## Cu6Mg2B (Fm-3m)
PET-MAD-S 1.6 (machine-learned potential) results
remark: without LO-TO splitting
highest zone-center phonon frequency: 566 cm⁻¹

## Pt2ZnSi2 (C2/m)
HSE06 hybrid DFT results
remark: without LO-TO splitting
highest zone-center phonon frequency: 451 cm⁻¹

## B1 ZnO, -1.5% uniaxial strain parallel to [111]
r²SCAN+D4 results
remark: without LO-TO splitting
highest zone-center phonon frequency: 255 cm⁻¹
experimental value: unstrained ZnO (P63mc): highest zone-centre phonon 551.7 cm⁻¹ (single crystal, 10 K, inelastic neutron scattering)

## LaBaBS4 (C2/m)
DFT (PBEsol) results
remark: without LO-TO splitting
highest zone-center phonon frequency: 859 cm⁻¹

## Ga2AlNAs2 (Imm2)
DFT-LDA results
remark: without LO-TO splitting
highest zone-center phonon frequency: 497 cm⁻¹

## CoMn2Ge (F-43m)
CHGNet 0.3.0 (machine-learned potential) results
remark: without LO-TO splitting
highest zone-center phonon frequency: 147 cm⁻¹

## In2Al2PSb3 (P3m1)
SOGGA results
remark: without LO-TO splitting
highest zone-center phonon frequency: 409 cm⁻¹

## ordered PbS0.25Te0.75 (C2/m)
DFT (PBEsol) results
remark: without LO-TO splitting
highest zone-center phonon frequency: 158 cm⁻¹

## AlCuV (I4mm)
DFT (PBEsol) results
remark: without LO-TO splitting
highest zone-center phonon frequency: 331 cm⁻¹

## ordered Mg0.25Zn0.75S (R3m), in the MgZn3Se4 lattice
HSE06 hybrid DFT results
remark: without LO-TO splitting
highest zone-center phonon frequency: 327 cm⁻¹

## InGa3P2As2 (Amm2)
HSE06 hybrid DFT results
remark: without LO-TO splitting
highest zone-center phonon frequency: 350 cm⁻¹

## Al3CuAs2Se2 (P-4m2)
r2SCAN meta-GGA results
remark: without LO-TO splitting
highest zone-center phonon frequency: 404 cm⁻¹